Q: What does HSE give for CrNa3O4(100) surface (I-42m) (5.0 Å slab)?
A: The maximum spin magnetic moment on a single atom is 0.833 μB.

Task: estimate the TASK result for TaCr3Ag2S8 (R-3m).
Answer: maximum spin magnetic moment on a single atom 3.357 μB

Q: What does PBEsol+SOC give for VNiO4(110) surface (C2/c) (4.5 Å slab)?
A: The maximum spin magnetic moment on a single atom is 0.619 μB and the largest absolute orbital contribution to an atom's magnetic moment is 0.052 μB.

Task: estimate the GGA-PBEsol result for FeTeO3F (P21/c) (remark: not the ground state).
Answer: maximum spin magnetic moment on a single atom 3.874 μB

Task: estimate the HSE result for the point defect Mn_Co^{0} in Ni2CoFe4Mn (P2/m) (calculated in a cell of 32 atoms).
Answer: maximum spin magnetic moment on a single atom 3.652 μB

Q: What does vdW-DF-cx give for kagome-staircase V2Ni3O8?
A: The maximum spin magnetic moment on a single atom is 1.491 μB.
Measurements on it find an ordered moment of 2.28 μB (single crystal, for Ni, 0.1 K, single-crystal neutron diffraction).

Task: estimate the r²SCAN result for a neutral In vacancy (site 2 of 4) in In2AlN3 (P3m1) (36-atom cell) (remark: doubtful).
Answer: maximum spin magnetic moment on a single atom 0.610 μB

Q: What does r²SCAN give for CrCdTlCl6 (P312)?
A: The maximum spin magnetic moment on a single atom is 2.828 μB.

Q: What does r2SCAN+rVV10 give for the point defect Mo_Y in fergusonite NbYO4 (C2/c) (1-in-4 replacement) (remark: doubtful: differences from other cells or methods may come from unequal k-meshes, smearings or other settings)?
A: The maximum spin magnetic moment on a single atom is 1.883 μB.

Q: What does HLE17 give for F substituting for Si (site 1 of 3) in orthorhombic BaSi2 (Pnma) (3.12% F) (remark: doubtful: the result may have an error that comes from the set-up or the analysis)?
A: The maximum spin magnetic moment on a single atom is 0.161 μB.

Q: What does LDA+U give for Ti2NiO5(001) surface (Cmcm) (9.8 Å slab)?
A: The maximum spin magnetic moment on a single atom is 1.703 μB.

Q: What does MVS give for CaVF4 (I41md)?
A: The maximum spin magnetic moment on a single atom is 2.756 μB.